When MoTa₃S₇Se [P3m1, No. 156] is calculated with PBE+D3(BJ) (remark: doubtful), the density of states within about 0.4 eV of the Fermi energy is 0.480 states/eV per atom. When MnTe [Cmcm, No. 63] is calculated with DFT-PBEsol, the density of states within about 0.4 eV of the Fermi energy is 0.645 states/eV per atom and the highest spin magnetic moment among all atomic sites is 3.647 Bohr magnetons. In experiments on MnTe (P63/mmc), the ordered moment is 4.35 μB (single crystal, for Mn, single-crystal neutron diffraction at 90 K). When W2Mo2Se3Te5 [Pm] (+1.5% uniaxial strain along [010]) is calculated with rev-vdW-DF2, the density of states within about 0.4 eV of the Fermi energy is 0.319 states/eV per atom, the E_strained − E_unstrained is 1.933 meV atom⁻¹ and the σ_uniaxial (tensile > 0) is 1.377 GPa. When MnCuS₂ [R-3m, No. 166] is calculated with DFT-PBEsol, the density of states within about 0.4 eV of the Fermi energy is 0.412 states/eV per atom and the highest spin magnetic moment among all atomic sites is 1.980 Bohr magnetons. When Mo2Re2SSe7 [P3m1] (at 2 GPa) is calculated with DFT (LDA), the density of states within about 0.4 eV of the Fermi energy is 0.572 states/eV per atom. We ran DFT-r2SCAN on Sn₄Si₄C₅Ge₃ [Pm, No. 6] ((100) in-plane biaxial strain of -1.5%) and found that its density of states within about 0.4 eV of the Fermi energy is 0.126 states/eV per atom and its half-trace of the in-plane stress tensor (compression negative) is -3.767 GPa. When GaCuCd₄O₆ [P2/m, No. 10] is calculated with DFT-PBEsol, the density of states within about 0.4 eV of the Fermi energy is 0.140 states/eV per atom. When FeScGe [P-62m, No. 189] (ferromagnetic (0001) planes stacked antiferromagnetically) is calculated with DFT (LDA), the density of states within about 0.4 eV of the Fermi energy is 0.922 states/eV per atom and the highest spin magnetic moment among all atomic sites is 1.791 Bohr magnetons. Experiment gives FeScGe (P-62m) an ordered moment of 0.53 μB (for Fe, at 4 K, by neutron diffraction, on a single crystal). We ran PW91 on W2Sn2SeTe7 [P3m1] and found that its density of states within about 0.4 eV of the Fermi energy is 0.407 states/eV per atom. We ran DFT (LDA) on PtPdSi2 [Cc] and found that its density of states within about 0.4 eV of the Fermi energy is 0.257 states/eV per atom. When TaCu5 [P6322] is calculated with DFT (LDA) (remark: doubtful: the average over energy may be far from the value at the Fermi level itself, and can even change the other way), the density of states within about 0.4 eV of the Fermi energy is 0.555 states/eV per atom. We ran DFT-PBEsol on CoPt3Ni2Cu6 [Pmm2] and found that its density of states within about 0.4 eV of the Fermi energy is 0.817 states/eV per atom, its spin polarization ratio near the Fermi energy is -22.59 % and its highest spin magnetic moment among all atomic sites is 1.603 Bohr magnetons. We ran rev-vdW-DF2 on Sn2CdO3 [P4/nmm] and found that its density of states within about 0.4 eV of the Fermi energy is 0.207 states/eV per atom. We ran PBE+D3(BJ) on W₂VNbS₄Se₄ [P-6m2, No. 187] and found that its density of states within about 0.4 eV of the Fermi energy is 0.397 states/eV per atom, its spin polarization ratio near the Fermi energy is -15.64 % and its highest spin magnetic moment among all atomic sites is 0.720 Bohr magnetons. We ran PBE+D3(BJ) on SnSSe [Imm2, No. 44] and found that its density of states within about 0.4 eV of the Fermi energy is 0.391 states/eV per atom. We ran DFT-r2SCAN on ZrTaTi6Si8 [Pmm2] and found that its density of states within about 0.4 eV of the Fermi energy is 0.546 states/eV per atom.